{"compound": "In2Ga2P3As", "space_group": "Pm", "system": "neutral Ga-on-P antisite (site 3 of 6), 32-atom cell", "method": "vdW-DF-C09", "largest spin moment on one atom [μB]": 0.002}
{"compound": "BaMnF4", "space_group": "Cmc21", "system": "(010) surface, 7.5 Å film", "method": "HSEsol", "remark": "not the ground state", "largest spin moment on one atom [μB]": 4.379}
{"compound": "(010)-oriented σ-nickel diphosphate surface", "system": "9.8 Å film", "method": "DFT-PBEsol", "remark": "not the ground state", "largest spin moment on one atom [μB]": 1.627}
{"compound": "V2MnPd8", "space_group": "C2/m", "system": "(100) surface, 13.2 Å film", "method": "DFT-HSE06", "largest spin moment on one atom [μB]": 4.518}
{"compound": "Cu1 F8 Mg2", "space_group": "#12", "method": "AM05+U", "largest spin moment on one atom [μB]": 1.066}
{"compound": "Cl8 Mn3 Na2", "space_group": "#166", "method": "DFT-PBEsol", "largest spin moment on one atom [μB]": 4.329}
{"compound": "wolframite-type nickel(II) molybdate", "method": "DFT-PBEsol", "remark": "not the ground state", "largest spin moment on one atom [μB]": 1.476, "lab value": "NiMoO4 (C2/m): ordered moment 1.62 μB (for Ni, 1.5 K, neutron powder diffraction)"}
{"compound": "Al1 Ga2 Mg2 S6 Se2 V1", "space_group": "#8", "method": "WC", "largest spin moment on one atom [μB]": 1.628, "median energy of the optical transitions [eV]": 4.767}
{"compound": "Ag1 F6 Ru1", "space_group": "#163", "method": "DFT-PBEsol", "largest spin moment on one atom [μB]": 1.664}
{"compound": "In1 Ni2 Pr1", "space_group": "#51", "method": "DFT-PBEsol", "largest spin moment on one atom [μB]": 1.859}
{"compound": "VO2 (vanadium(IV) oxide)", "space_group": "#63", "system": "(010)-oriented surface, 10.4 Å film", "method": "DFT-HSE06", "largest spin moment on one atom [μB]": 1.436}
{"compound": "Cs2RbCrF6", "space_group": "Fm-3m", "method": "DD-RSH-CAM", "largest spin moment on one atom [μB]": 2.655}
{"compound": "Sr2FeTaO6", "space_group": "P21/c", "system": "(010) surface, 8.4 Å film", "method": "DFT-PBEsol", "remark": "not the ground state", "largest spin moment on one atom [μB]": 3.798}
{"compound": "Ga1 Mo1 O3", "space_group": "#15", "method": "DFT-HSE06", "remark": "not the ground state", "largest spin moment on one atom [μB]": 1.993}
{"compound": "Rb2OsCl4Br2", "space_group": "I4/mmm", "system": "(101) surface, 11.6 Å film", "method": "mTASK", "largest spin moment on one atom [μB]": 1.782}
{"compound": "Cr5 K1 Se8", "space_group": "#12", "method": "DFT-r2SCAN", "largest spin moment on one atom [μB]": 3.069}